TaTiC₂ (space group P4/mmm, no. 123) / PET-OMat-S (machine-learned potential) / V/N: 10.7 Å^3/atom
Co₂CuAl₃ (space group C2/m, no. 12), under biaxial strain of -2.4% in the (001) plane / EAM (force field) (remark: doubtful: it relaxed to a cell whose proportions differ from the given one's by over 8%) / V/N: 13.5 Å^3/atom
CoNi₂Si₆ (space group P3̄m1, no. 164), -1.2% uniaxial strain parallel to [0001] / GFN1-xTB (tight binding) / V/N: 14.4 Å^3/atom
SrCuPbO₄ (space group I4mm, no. 107) / PBEsol / V/N: 12.7 Å^3/atom
MnP-type nickel germanide / PBE / V/N: 13.8 Å^3/atom; vs experiment: volume 13.40 Å³/atom (diffraction)
Bi₂SeTe₂ (space group R3̄m, no. 166) / PBE+D3(BJ) / V/N: 31.7 Å^3/atom
Ti₃MoN₂ (space group Imm2, no. 44), under biaxial strain of -2% in the (001) plane / PBE / V/N: 12.3 Å^3/atom
ordered SnS₀.₅Se₁.₅ (space group P3̄m1, no. 164), P3̄m1 configuration, 12% heteroatomic pairs / r²SCAN+D3(BJ) / V/N: 25.4 Å^3/atom
Na₂BaNBr (space group P4/mmm, no. 123) / r2SCAN / V/N: 25.5 Å^3/atom
WGeSi2O8 (space group Pm) / PBE / V/N: 9.3 Å^3/atom
Na3BrI2 (space group P-3m1), +3% biaxial strain in the (0001) plane / PBEsol / V/N: 31.5 Å^3/atom
yttrium tantalate (YTaO₄) (space group P4̄m2, no. 115), under 4 GPa pressure / PET-OMAD-S (machine-learned potential) / V/N: 11.0 Å^3/atom; vs experiment: YTaO4 (P2/c) at ambient pressure: volume 12.25 Å³/atom (diffraction)
Heusler MnCo₂Sb (space group Fm3̄m, no. 225) / r2SCAN / V/N: 13.3 Å^3/atom
In₄N₃As (space group P3m1, no. 156) / PBE / V/N: 19.1 Å^3/atom
Sb2OSe2 (space group P4/nmm), -1% uniaxial strain along [100] / SevenNet-0+D3(BJ) (machine-learned potential) / V/N: 22.0 Å^3/atom
wurtzite BP (space group P63mc), at 2.5 GPa / LDA / V/N: 11.2 Å^3/atom; vs experiment: BP (F-43m) at ambient pressure: volume 11.68 Å³/atom (diffraction)
ordered Hg₀.₅Zn₀.₅SnO₃ (space group R3, no. 146), under biaxial strain of +1.2% in the (0001) plane / PET-OMAD-S (machine-learned potential) / V/N: 12.4 Å^3/atom
AgCu₂In (space group P3m1, no. 156) / PET-MAD-S 1.6 (machine-learned potential) / V/N: 15.4 Å^3/atom
sphalerite (zinc sulphide), under biaxial strain of +2.4% in the (001) plane / PET-OMat-S+D3(BJ) (machine-learned potential) / V/N: 19.8 Å^3/atom; vs experiment: unstrained ZnS (F-43m): volume 19.78 Å³/atom (diffraction)
alane (AlH₃) (space group R3̄c, no. 167), under biaxial strain of -2.4% in the (0001) plane / r2SCAN / V/N: 7.9 Å^3/atom; vs experiment: unstrained AlH3 (Pnnm): volume 9.52 Å³/atom (293 K, diffraction)
YIn₂AlO₆ (space group R3, no. 146), +1.6% uniaxial strain parallel to [0001] / r2SCAN / V/N: 12.1 Å^3/atom
Si₂GeO₆ (space group C2, no. 5) / PET-OMat-S (machine-learned potential) / V/N: 13.6 Å^3/atom
Ga2B2N3As (space group Pmm2), at 3 GPa / LDA / V/N: 12.6 Å^3/atom
Cu2NiSn (space group Cmcm), -1% biaxial strain in the (001) plane / PET-OMat-S (machine-learned potential) / V/N: 13.7 Å^3/atom; vs experiment: unstrained Cu2NiSn (Fm-3m): volume 13.26 Å³/atom (diffraction)